Computed values

We ran r2SCAN+U on La3FeO5 (Pmmm) and found that its maximum local moment m<sub>max</sub> is 2.85 μ_B, its net magnetization is 0.00 T and its energy advantage of parallel spin alignment over the best alternative arrangement is -38 meV per magnetic atom.
When Li<sub>2</sub>MnN<sub>2</sub> (I-4, No. 82) is calculated with r2SCAN+rVV10, the maximum local moment m<sub>max</sub> is 2.80 μ_B, the net magnetization is 0.22 T and the energy advantage of parallel spin alignment over the best alternative arrangement is -177 meV per magnetic atom.
We ran PBE+U on α-Sr2VO4 (I4/mmm) and found that its maximum local moment m<sub>max</sub> is 0.76 μ_B, its net magnetization is 0.00 T and its energy advantage of parallel spin alignment over the best alternative arrangement is -61 meV per magnetic atom.
When Cs<sub>2</sub>LiRuI<sub>6</sub> (P-3m1, No. 164) is calculated with r2SCAN+rVV10 (remark: the magnetic order is undecided), the maximum local moment m<sub>max</sub> is 0.82 μ_B, the net magnetization is 0.03 T and the energy advantage of parallel spin alignment over the best alternative arrangement is 0.0 meV per magnetic atom.
When ThUPdPt<sub>5</sub> (P4/mmm, No. 123) is calculated with r2SCAN+rVV10 (remark: the magnetic order is undecided), the maximum local moment m<sub>max</sub> is 2.06 μ_B, the net magnetization is 0.19 T and the abs((N_↑ − N_↓)/(N_↑ + N_↓)) at E<sub>F</sub> is 88 %.
We ran r2SCAN+U on NiMnF<sub>6</sub> (P-31c, No. 163) and found that its maximum local moment m<sub>max</sub> is 2.55 μ_B and its energy advantage of parallel spin alignment over the best alternative arrangement is 3.6 meV per magnetic atom.
When LiCu2O2 (Cmmm) is calculated with r2SCAN (remark: the magnetic order is undecided), the maximum local moment m<sub>max</sub> is 0.09 μ_B, the net magnetization is 0.05 T, the abs((N_↑ − N_↓)/(N_↑ + N_↓)) at E<sub>F</sub> is 37 % and the energy advantage of parallel spin alignment over the best alternative arrangement is 1 meV per magnetic atom. As measured, LiCu2O2 (orthorhombic, Pnma) has an ordered moment of 0.85 μB (for Cu, NMR and neutron diffraction).
We ran r2SCAN on VAuAl (P6<sub>3</sub>/mmc, No. 194) and found that its maximum local moment m<sub>max</sub> is 2.32 μ_B, its net magnetization is 0.00 T, its abs((N_↑ − N_↓)/(N_↑ + N_↓)) at E<sub>F</sub> is 0.0 % and its energy advantage of parallel spin alignment over the best alternative arrangement is -114 meV per magnetic atom.